Calculated properties

Q: What does PBEsol give for Sn4SO7 in R3?
A: The V/N is 12.0 Å3/atom.

Task: estimate the PET-OMAD-S+D3(BJ) (machine-learned potential) result for bismuthinite (Bi$_{2}$S$_{3}$) (+3% isotropic strain within the (100) plane).
Answer: V/N 23.7 Å3/atom
Experimentally, unstrained Bi2S3 (Pnma) has a volume of 24.91 Å³/atom (diffraction).

Task: estimate the SevenNet-l3i5 (machine-learned potential) result for Hf$_{3}$In$_{5}$ in No. 47.
Answer: V/N 22.2 Å3/atom

Task: estimate the r²SCAN result for Co$_{7}$Sn in No. 225.
Answer: V/N 12.1 Å3/atom

Task: estimate the r²SCAN result for PtPdGeSi in No. 6 (under uniaxial strain of -2% in the [001] direction).
Answer: V/N 15.5 Å3/atom

Q: What does PBEsol give for CoGaAl in No. 131 (under uniaxial strain of +2% in the [001] direction)?
A: The V/N is 14.6 Å3/atom.

Q: What does PBEsol give for Y$_{4}$In$_{3}$GaO$_{12}$ in No. 2?
A: The V/N is 12.4 Å3/atom.

Task: estimate the PBEsol result for NaCaLuH$_{6}$ in No. 174.
Answer: V/N 10.5 Å3/atom

Q: What does HSE06 give for Ru$_{7}$Si$_{2}$O$_{12}$ in No. 15?
A: The V/N is 10.4 Å3/atom.

Q: What does CHGNet 0.3.0 (machine-learned potential) give for Sc$_{3}$CoPt$_{2}$ in No. 123 (P = 12 GPa) (remark: doubtful: it relaxed to a cell whose proportions differ from the given one's by over 8%)?
A: The V/N is 15.9 Å3/atom.

Task: estimate the rVV10 result for orthorhombic benzene (C$_{6}$H$_{6}$) (+1.5% isotropic strain within the (010) plane).
Answer: V/N 9.4 Å3/atom
Experiment gives unstrained C6H6 (Pbca) a volume of 10.30 Å³/atom (150 K, diffraction).

Q: What does HSE06+D3(BJ) give for 1T-NbTe$_{2}$ (under uniaxial strain of -1.6% in the [11$\bar{2}$0] direction)?
A: The V/N is 23.9 Å3/atom.
Experiment gives unstrained NbTe2 (C2/m) a volume of 26.20 Å³/atom (diffraction).

Q: What does PBEsol give for Ti$_{3}$AuIn$_{2}$ in No. 123?
A: The V/N is 17.7 Å3/atom.

Q: What does r²SCAN+D3(BJ) give for C$_{5}$H$_{4}$N$_{2}$O$_{2}$ in No. 11?
A: The V/N is 9.5 Å3/atom.
Measurements on it find a volume of 10.17 Å³/atom (293 K, diffraction).

Q: What does r²SCAN give for HfZrTi$_{2}$Pd$_{2}$ in No. 99?
A: The V/N is 17.8 Å3/atom.

Task: estimate the PET-OMAD-S (machine-learned potential) result for CaNiBr6 in R-3.
Answer: V/N 26.2 Å3/atom